First-principles data

When AgBiP2Se6 (R-3) is calculated with HSEsol, the calculated minimum direct band gap is 2.21 eV. As measured, it has a smallest direct gap of 1.67 eV (20 K, micro-thermoreflectance). When fluorite-type strontium fluoride (on the r2SCAN structure) is calculated with r²SCAN0, the calculated minimum direct band gap is 10.25 eV. We ran QSGW with the vertex on Cd2SnO4 (Pbam) (on the r2SCAN structure) and found that its calculated minimum direct band gap is 3.07 eV. When zircon (ZrSiO4) (on the r2SCAN structure) is calculated with evGW0, the calculated minimum direct band gap is 7.95 eV. We ran LC-ωPBE on monoclinic lanthanum dititanate (on the r2SCAN structure) and found that its calculated minimum direct band gap is 9.90 eV. In experiments on it, the band gap is 3.8 eV (monoclinic perovskite). We ran LC-ωPBE on KIn(TeO3)2 (Pnma) (on the r2SCAN structure) and found that its calculated minimum direct band gap is 9.15 eV. We ran PBE+D3 on barium orthovanadate (#166) and found that its calculated minimum direct band gap is 3.89 eV. Measurements on it find a band gap of 3.57 eV (powder, UV-vis diffuse reflectance). We ran CAM-B3LYP on CdBi2S4 (#12) (on the r2SCAN+rVV10 structure) and found that its calculated minimum direct band gap is 4.57 eV. When Ag2NbS8P2 (#62) (on the r2SCAN structure) is calculated with PBE0, the calculated minimum direct band gap is 3.43 eV. We ran r²SCANh on red bronze Mo3KO9 (on the r2SCAN+U structure) and found that its calculated minimum direct band gap is 1.09 eV. We ran GGA-PBEsol on SiP2O7 (Pa-3) and found that its calculated minimum direct band gap is 5.68 eV. When chalcopyrite copper gallium telluride (#122) is calculated with rev-vdW-DF2, the calculated minimum direct band gap is 0.17 eV. Experiment gives it a band gap of 1.2 eV. We ran B3LYP on orthorhombic yttrium orthoferrite and found that its calculated minimum direct band gap is 3.54 eV. Experiment gives it a band gap of 2.6 eV (n-type electrode). When Nb2Tl4S11 (#2) is calculated with PBE0, the calculated minimum direct band gap is 2.81 eV. When GdCd4O10B3 (#8) is calculated with AM05, the calculated minimum direct band gap is 2.24 eV. When sodium iodide (#225) is calculated with r²SCAN0, the calculated minimum direct band gap is 5.83 eV. When NaI (Fm-3m) is measured, the band gap is 5.89 eV.